According to HSE03, a two-dimensional structure of Bi₃SbTe₆ (Cm, monoclinic) (N = 2 layers) has a calculated smallest direct gap of 0.728 eV.
At the HSEsol level, a (100)-oriented slab of PaSb₂ (approx. thickness 9 Å, As instead of the outermost Sb) shows a calculated smallest direct gap of 0.560 eV.
At the hybrid DFT (HSE06) level, GeSb₂Se₂Te₂ (R3m, rhombohedral) shows a calculated smallest direct gap of 0.652 eV.
At the PBE0@PBE level, a two-dimensional structure of WMoS₂Se₂ (Pm, monoclinic) (N = 2 layers) shows a calculated smallest direct gap of 2.422 eV. In experiments on WMoS2Se2 (alloy, P63/mmc), the optical gap is 1.74 eV (nanostructure, UV-Vis absorbance).